First-principles data

formula	symmetry	functional	cell volume per atom [Å³/atom]	experiment
tetragonal YOCl	P4/nmm	HSE06	16.9	volume 16.75 Å³/atom (diffraction)
BaMo2As2	P-6m2	r2SCAN+rVV10	26.1	-
PbMgLa	I4/mmm	r2SCAN	29.9	-
Ga₃SrGe	I4mm	r2SCAN	21.5	-
PdRbH₃	Pm3̄m	r2SCAN	11.7	-
ZnGa2P4	C2	r2SCAN	19.7	-
HgFrSb	P6₃/mmc	optB86b-vdW	41.2	-
Tc₄O₁₁F₆	P1̄	r2SCAN	13.7	-
Pb₃TlRb₂F₉	Amm2	r2SCAN	22.0	-
NaSrN	P4/nmm	rev-vdW-DF2	17.2	-
Ga5Si9As6	P-4m2	r2SCAN	21.5	-
In₄Mg₃Ca	P4/mmm	PBEsol	23.4	-
BaSrSnO4	I4mm	HSE06	15.6	-
RhCoLi₂O₄	R3̄m	r2SCAN+rVV10	8.6	-
Rb₃BP₂	P4₂/mnm	r2SCAN+rVV10	34.6	Rb3BP2 (C2/c): volume 32.33 Å³/atom (diffraction)
Rb2KZn2F7	I4/mmm	r2SCAN+rVV10	14.9	-
LuNaSe₂	R3̄m	r2SCAN+rVV10	24.1	-
Cu₂CaLiSb₂	P3̄m1	r2SCAN	20.2	-
CsZnGaS3	Amm2	r2SCAN	25.0	-
wolframite-type WMgO₄	P2/c	rev-vdW-DF2	11.1	volume 11.00 Å³/atom (diffraction)
SnBa₂	Pnma	r2SCAN	44.4	-
ScHgCsSe₃	Pnma	r2SCAN+rVV10	29.8	-
GaSrN	P4/nmm	rev-vdW-DF2	18.7	-
Ca₃C₃Cl₂	Cmcm	r2SCAN	18.5	-
Sn₂Li₅Na	P4/mmm	r2SCAN	19.1	-
Cs2ZrCl6	Fm-3m	r2SCAN+rVV10	30.5	volume 31.50 Å³/atom (diffraction)
PtSr₂SiC₆	P6̄m2	PBEsol	14.6	-
Ra2LuSbO6	Fm-3m	HSE06	15.0	-
NbON	I4₁md	r2SCAN	13.2	NbON (P21/c): volume 10.65 Å³/atom (diffraction)
LiCl3	C2/m	r2SCAN+rVV10	21.3	-
ZnIn2Se4	I-4	optB86b-vdW	27.1	volume 26.60 Å³/atom (diffraction)
VAg₄O₄	I4̄	r2SCAN+rVV10	14.5	-